First-principles data

| Crystal | Symmetry | Case | Theory | Remark | Result | observed |
|---|---|---|---|---|---|---|
| filled skutterudite PrFe4P12 | - | - | HSE06+D3 | 4f moments left out | net moment 0.03 μB per atom | - |
| chalcopyrite CdGeAs2 | I-42d | - | revPBE | - | isotropic shear modulus 26.3 GPa; isotropic Young's modulus 66.8 GPa; isotropic Poisson's ratio 0.270; elastic constant C11 74.7 GPa; elastic constant C12 35.6 GPa; elastic constant C13 37.3 GPa | shear modulus 29.5 GPa, Young's modulus 74 GPa, Poisson's ratio 0.315, C11 94.5 GPa (tetragonal, single crystal, 298 K), C12 60.5 GPa (single crystal), C13 59.7 GPa (chalcopyrite, single crystal, 290 K, ultrasonic wave velocity) |
| carlinite (Tl2S) | - | - | r2SCANh | - | energy of formation -0.45 eV per atom | Tl2S (anti-CdI2 type): formation enthalpy -97 kJ/mol, or -0.335 eV/atom |
| rocksalt KCl | - | - | LDA | - | energy of formation -2.14 eV per atom | formation enthalpy -435.9 kJ/mol (sylvite, 298 K) |
| DyFeO3 | Pnma | - | PBE+U | in its own antiferromagnetic order; 4f moments left out | net moment 0.00 μB per atom | - |
| URu2Si2 | #139 | - | r2SCAN | without LO-TO splitting | top optical phonon 416 cm⁻¹ | highest zone-centre phonon 429.1 cm⁻¹ (body-centred tetragonal, single crystal, inelastic neutron scattering) |
| fluorite UO2 | - | - | r2SCAN+rVV10 | - | energy of formation -3.69 eV per atom | formation enthalpy -1085 kJ/mol (uraninite, 298.15 K, combustion calorimetry) |
| NaB15 | Imma | - | LDA | - | lattice constant a 5.766 Å; lattice constant b 10.178 Å; lattice constant c 8.289 Å | a = 5.847, b = 10.298, c = 8.415 Å (diffraction, on the paper's own axes) |
| wolframite-type MgMoO4 | - | - | r2SCANh | - | static permittivity 14.2 | MgMoO4 (C2/m): static permittivity 7.07 (ceramic, microwave frequency) |
| olivine Cd2GeO4 | - | based on the r2SCAN crystal structure | CAM-B3LYP | - | computed least direct gap 5.84 eV | - |
| PbF2 | Fm-3m | - | RPBE | of the electrons alone, at long wavelengths | refractive index 1.79; birefringence 0.000 | refractive index 1.7415 (cubic, single crystal, at 1000 nm) |
| alpha-SnS | - | - | rVV10 | - | computed least direct gap 1.06 eV | smallest direct gap 1.3 eV (orthorhombic, approximate) |
| CrC6O6 | #62 | - | vdW-DF-cx | - | lattice constant a 11.838 Å; lattice constant b 11.122 Å; lattice constant c 6.339 Å | a = 11.474, b = 10.894, c = 6.189 Å (11 K, diffraction, on the paper's own axes) |
| NbRh3 | Pm-3m | - | HSEsol | - | energy of formation -0.72 eV per atom | - |
| Mo2BC | #63 | - | revPBE | - | energy of formation -0.25 eV per atom | - |
| Ce3Al | #194 | - | r2SCAN | - | energy of formation -0.22 eV per atom | formation enthalpy -22 kcal/mol, or -0.239 eV/atom (298 K) |